Simulation summary

compound  symmetry  case  functional  remark  result  experiment
Heusler LiAg2In  -  -  RPBE  -  cell parameter a 6.7443 angstrom  a = 6.57 Å (290 K, X-ray powder diffraction)
layered hexagonal (held flat) AlN with Lu on 16.7% of the cation sites  -  clamped to the wurtzite phase's (0001) plane at -1% biaxial strain, one quasi-random Al40Lu8N48 cell  DFT (r2SCAN)  not checked against measurements  a-axis lattice constant 3.179 angstrom; lattice constant c 4.657 angstrom  -
rock-salt MgO with 1 Be for Mg in 16 formula units  -  (111) film clamped to the lattice of VN, space group Cm, pseudocubic axes a ≤ b ≤ c  DFT (PBEsol)  not checked against measurements  a-axis lattice constant 4.130 angstrom; cell length b 4.130 angstrom; lattice parameter c 4.141 angstrom; formula-unit volume 17.64 Å³; max. cell-angle deviation from 90° 1.7 °  -
Ge-doped polar orthorhombic Hf0.5Zr0.5O2 (Pca2₁) with Ge on 6.25% of cation sites  -  (001) film, 0% epitaxial strain, one Hf15Zr15Ge2O64 SQS supercell  DFT (r2SCAN)  not checked against measurements  a-axis lattice constant 5.302 angstrom; b-axis length 5.028 angstrom; lattice constant c 5.065 angstrom  -
wurtzite ZnO:Ge with 4.17% cation-site substitution and 4.17% of cation sites vacant for charge compensation  -  fully relaxed, single Zn44Ge2O48 SQS  DFT (r2SCAN)  not checked against measurements  a-axis lattice constant 3.236 angstrom; lattice constant c 5.205 angstrom  -
wurtzite AlN with Mg on 8.33% of the cation sites and Si on 8.33% of the cation sites  -  (0001) film at -1% biaxial strain, one quasi-random Al40Mg4Si4N48 cell  DFT (LDA)  not checked against measurements  a-axis lattice constant 3.063 angstrom; lattice constant c 4.984 angstrom  -
gadolinium-doped Al0.75Sc0.25N, hexagonal BN-like polymorph with planarity enforced, 4.17% cation-site doping  -  fully relaxed, single Al34Sc12Gd2N48 SQS  r2SCAN+rVV10  not checked against measurements  a-axis lattice constant 3.422 angstrom; lattice constant c 4.321 angstrom  -
rock salt AlN with O on 12.5% of the anion sites and compensating vacancies on 4.17% of the cation sites  -  stress-free, Al46N42O6 cell  DFT (PBEsol)  not checked against measurements  a-axis lattice constant 4.037 angstrom  -
Ruddlesden-Popper Sr2TiO4 with 4 Sr replaced by Ca per 4 formula units  -  lowest arrangement found, stress-free, space group P-421m, the ideal Ruddlesden-Popper cell's axes a ≤ b  DFT (PBEsol)  not checked against measurements  a-axis lattice constant 3.864 angstrom; cell length b 3.864 angstrom; lattice parameter c 12.026 angstrom; formula-unit volume 89.79 Å³; average M–X–M angle between connected octahedra 173.2 °  -
ScCu2  I4/mmm  -  DFT (r2SCAN)  -  cell parameter a 3.2691 angstrom; lattice parameter c 8.3282 angstrom  -
polar orthorhombic (Pca21) HfO2 with La on 6.25% of the cation sites, Al on 6.25% of the cation sites and compensating vacancies on 3.12% of the O sites  -  stress-free, one quasi-random Hf28La2Al2O62 cell  DFT (r2SCAN)  not checked against measurements; the polar phase is strongly distorted  a-axis lattice constant 5.270 angstrom; b-axis length 5.052 angstrom; lattice constant c 5.099 angstrom  -
LiIr3  Imm2  axes a < c < b  RPBE  -  cell parameter a 2.707 angstrom; b-axis length 8.808 angstrom; lattice parameter c 4.728 angstrom  a = 2.673, b = 8.695, c = 4.67 Å (diffraction, on the paper's own axes)
wurtzite AlN with Zr on 6.25% of the cation sites and compensating vacancies on 2.08% of the cation sites  -  (0001) film at +2% biaxial strain, one quasi-random Al44Zr3N48 cell  DFT (LDA)  not checked against measurements  a-axis lattice constant 3.196 angstrom; lattice constant c 4.838 angstrom  -
InP  F-43m  under a constant hydrostatic pressure of 4 GPa  DFT (PBEsol)  -  cell parameter a 5.776 angstrom  InP (cubic, F-43m) at ambient pressure: a = 5.87 Å (single crystal)
wurtzite ZnO doped with 50% Mg on the cation sites  -  (0001) film, +1% epitaxial strain, one Zn24Mg24O48 SQS supercell  DFT (LDA)  not checked against measurements  a-axis lattice constant 3.247 angstrom; lattice constant c 5.028 angstrom  -
perovskite (SrTiO3)_4 containing 1 substitutional C at Ti positions  -  stress-free, space group P1, pseudocubic axes a ≤ b ≤ c  r2SCAN+rVV10  not checked against measurements  a-axis lattice constant 3.908 angstrom; cell length b 3.928 angstrom; lattice parameter c 3.937 angstrom; formula-unit volume 60.35 Å³; average M–X–M angle between connected octahedra 159.8 °; max. cell-angle deviation from 90° 2.1 °  -